{"compound": "tr3-calcium disilicide", "system": "(11-20) slab, 3.8 Å slab", "observed": "bulk CaSi2 (3-layer polytype, R-3m): band gap 0 eV (metallic, no gap)", "method": "WC", "computed band gap [eV]": 0.0}
{"compound": "zinc-blende indium nitride", "observed": "band gap 0.61 eV (zincblende, direct)", "method": "PBEsol0", "computed band gap [eV]": 0.9}
{"compound": "TeSe5", "space_group": "C2", "method": "PBE0@PBE", "remark": "doubtful: the step to a band edge, which was taken from another method's bands, may not hold here", "computed band gap [eV]": 1.3}
{"compound": "lithium nitride hydride (Li4NH)", "space_group": "No. 88", "method": "HSE06@PBE", "computed band gap [eV]": 3.2}
{"compound": "WMoS2Se2", "space_group": "Pm", "system": "sheet, 1 layer", "observed": "WMoS2Se2 (alloy, P63/mmc): optical gap 1.74 eV (nanostructure, UV-Vis absorbance)", "method": "GLLB-SC", "computed band gap [eV]": 2.2}
{"compound": "KF", "space_group": "Fm-3m", "system": "(001) surface, 5.3 Å film", "observed": "bulk KF (Fm-3m): band gap 10.5 eV", "method": "HSE06@PBE", "computed band gap [eV]": 7.1}
{"compound": "Si6SnC5", "space_group": "No. 157", "method": "HSE06@PBE", "computed band gap [eV]": 1.5}
{"compound": "zinc-blende HfC", "space_group": "F-43m", "system": "(110) surface, 8.9 Å film", "method": "DFT (LDA)", "computed band gap [eV]": 0.0}